First-principles data

[GGA-PBEsol] ScInGa2O6 (scandium indium gallium oxide) in R3, biaxial ε∥ = +1.5%, (0001) plane: cell length a = 5.299 angstrom, c-axis lattice parameter = 13.60 angstrom, crystallographic density Dx = 5.952 g/cc, average nearest-neighbor distance = 1.984 angstrom, d_min(O–first shell) = 1.951 angstrom, d_max from O to its first coordination shell = 2.261 angstrom
[GGA-PBEsol] Sc2InAlN4 (scandium indium aluminum nitride) in R-3m, uniaxial [0001] strain of +2%, laterally clamped: lowest zone-centre optic mode frequency (negative when imaginary) = 110.3 cm-1, ⟨ε∞⟩ = 8.623, directionally averaged long-wavelength refractive index = 2.937
[rev-vdW-DF2] B6N5P in R32, at 1 GPa: cell length a = 4.568 angstrom, c-axis lattice parameter = 19.90 angstrom, crystallographic density Dx = 2.298 g/cc, average nearest-neighbor distance = 1.500 angstrom, d_min(B–first shell) = 1.423 angstrom, d_max from B to its first coordination shell = 1.524 angstrom
[GGA-PBEsol] Zn2Mg2S3Se in P3m1, biaxial ε∥ = +1.6%, (10-10) plane: electron effective mass m* = 0.19 m_e
[GGA-PBEsol] δ-CuTi, uniaxial [100] strain of +3.6%, laterally clamped (remark: without LO-TO splitting): ω_max(Γ) = 226 cm-1
[r²SCAN] ordered Ta0.75Nb0.25N in C2, sheared by +3.38% between the [010] and [100] axes: hole effective mass mh* harmonically averaged over directions = 0.184 m_e, ΔE vs. the undeformed cell = 9.252 meV atom⁻¹, shear stress τ = 8.081 GPa
[GGA-PBE] MgCu2Si2O6 in R-3: V/N = 12.2 Å³ per atom
[WC] B2 CoHf (remark: not the ground state): V/N = 15.0 Å³ per atom; vs experimental value: volume = 15.84 Å³/atom (diffraction)
[GGA-PBEsol] Nb2FeNiS2 (niobium iron nickel sulfide) in Pm (remark: doubtful): DOS within ~0.2 eV of EF = 0.215 states/eV per atom
[GGA-PBEsol] TaWN2 (tantalum tungsten nitride) in Cm, biaxial ε∥ = -1.6%, (001) plane: V/N = 11.8 Å³ per atom
[GGA-PBE] rutile titanium dioxide: elastic modulus C33 = 471.5 GPa, elastic modulus C44 = 114.8 GPa, isotropic Poisson ratio (VRH) = 0.276, vL (polycrystal) = 9.232 km/s, aggregate shear-wave velocity VS = 5.133 km/s, Debye temperature from elastic constants = 772.8 K; vs experimental value: C33 = 469.9 GPa (rutile, single crystal), C44 = 124 GPa, Poisson's ratio = 0.28 (rutile), longitudinal speed of sound = 9.262 km/s (rutile, single crystal, 298 K, Hill average from single-crystal constants, ultrasonic pulse), transverse speed of sound = 5.14 km/s (rutile, polycrystal), Debye temperature = 778.1 K (rutile, 298 K, from elastic constants, Hill average of single-crystal elastic constants, resonance)
[r²SCAN] MoPt9 intermetallic in P-6m2, keeping the MoRu9 lattice: DOS within ~0.2 eV of EF = 1.340 states/eV per atom
[GGA-PBEsol] Pb2HfSnO6 (lead hafnium tin oxide) in P4/mmm: electron effective mass m* = 0.28 m_e
[LDA] CrCo3Tl2Se4 (chromium cobalt thallium selenide) in P-4m2, sheared by +1.2% between the [110] and [001] axes (remark: doubtful): DOS within ~0.2 eV of EF = 0.527 states/eV per atom, degree of spin polarisation around EF = 39.42 %, largest single-site spin moment (m_max) = 2.538 μB
[revPBE] NbN in P63mc: DOS within ~0.2 eV of EF = 0.294 states/eV per atom, ⟨vF⟩ = 3.310 10⁵ m/s
[r²SCAN] Pt3Al4 intermetallic in C2/m: DOS within ~0.2 eV of EF = 0.199 states/eV per atom